DFT results

DFT (LDA) gives epsilon-Fe (at a pressure of 6 GPa) a V/N of 9.4 Å^3/atom. Experimentally, Fe (Im-3m) at ambient pressure has a volume of 11.76 Å³/atom (298 K, diffraction).

PET-OMat-S (machine-learned potential) predicts that Al$_{6}$NiCoRu (space group P$\bar{3}$m1) ((0001) plane strained biaxially by +2%, remaining dimensions unchanged) has a total energy per atom referenced to zero strain of 9.371 meV per atom and an average in-plane normal stress (+ tensile, − compressive) of 4.617 GPa.

Tersoff (force field) gives ordered Ge$_{0.3}$Si$_{0.7}$ (space group R3m) ((010) in-plane biaxial strain of -0.8%) a V/N of 20.5 Å^3/atom.

GFN1-xTB (tight binding) gives a 2D sheet of WNbS$_{4}$ (under an in-plane biaxial strain of +1.6%) (remark: without LO-TO splitting) a highest phonon wavenumber at q = 0 (without LO–TO splitting) of 395 1/cm.

DFT (LDA) predicts that PdCuAl4 (space group P4/mmm) (remark: doubtful: it includes the strain energy of another functional's geometry) has an E$_{form}$ of -0.27 eV per atom.

DFT-PBE gives ordered Sn$_{0.125}$Si$_{0.875}$C (space group Pm) ((001) in-plane biaxial strain of +0.75%) a directionally averaged hole effective mass (harmonic mean) of 0.669 m0, a total energy per atom referenced to zero strain of 1.956 meV per atom and an average in-plane normal stress (+ tensile, − compressive) of 3.787 GPa.

DFT-PBE gives ordered W$_{0.75}$Mo$_{0.25}$O$_{3}$ (space group R$\bar{3}$) a V/N of 14.0 Å^3/atom.

DFT-PBE predicts that Pt$_{6}$CoMn (space group R$\bar{3}$m) (remark: doubtful: it includes the strain energy of another functional's geometry) has an E$_{form}$ of 0.00 eV per atom.